{"compound": "MoO3", "space_group": "Cmcm", "method": "r²SCAN+U", "magnetic moment [μB/atom]": 0.00}
{"compound": "Ni2Ta9S6", "space_group": "P-62m", "method": "r²SCAN+rVV10", "magnetic moment [μB/atom]": 0.00}
{"compound": "Sr3Pb2Ta4O15", "space_group": "P-3c1", "method": "HSE06", "magnetic moment [μB/atom]": 0.00}
{"compound": "Bi3SbF12", "space_group": "Pm", "method": "r2SCAN", "magnetic moment [μB/atom]": 0.00}
{"compound": "Sc2HfWOs2", "space_group": "P4/mmm", "method": "r2SCAN", "magnetic moment [μB/atom]": 0.00}
{"compound": "lead nickel tungstate", "space_group": "Fm-3m", "method": "r²SCAN+U", "magnetic moment [μB/atom]": 0.00}
{"compound": "BiIn3Te6", "space_group": "Pm", "method": "r²SCAN+rVV10", "magnetic moment [μB/atom]": 0.00}
{"compound": "Y3Pt4Ge4", "space_group": "Immm", "method": "r2SCAN", "magnetic moment [μB/atom]": 0.00}
{"compound": "K2SrWO5", "space_group": "Fmm2", "method": "r2SCAN", "magnetic moment [μB/atom]": 0.00}
{"compound": "Ti3O", "space_group": "R-3c", "method": "r2SCAN", "magnetic moment [μB/atom]": 0.00}
{"compound": "CaAl2", "space_group": "P6/mmm", "method": "r2SCAN", "magnetic moment [μB/atom]": 0.00}
{"compound": "Be2SeS", "space_group": "Pna2_1", "method": "HSEsol", "magnetic moment [μB/atom]": 0.00}
{"compound": "SiO2", "space_group": "Ima2", "method": "r²SCAN0", "magnetic moment [μB/atom]": 0.00}
{"compound": "Nb9Se", "space_group": "P2_1/m", "method": "r²SCAN+rVV10", "magnetic moment [μB/atom]": 0.00}
{"compound": "Fe2NiGa", "space_group": "P4_2/mmc", "experimental value": "Fe2NiGa (inverse Heusler, Hg2CuTi type, F-43m): saturation moment per atom = 1.222 μB (SQUID magnetometry)", "method": "PBE", "magnetic moment [μB/atom]": 1.19}
{"compound": "Pb2AuI7", "space_group": "P-1", "method": "r²SCAN+rVV10", "magnetic moment [μB/atom]": 0.00}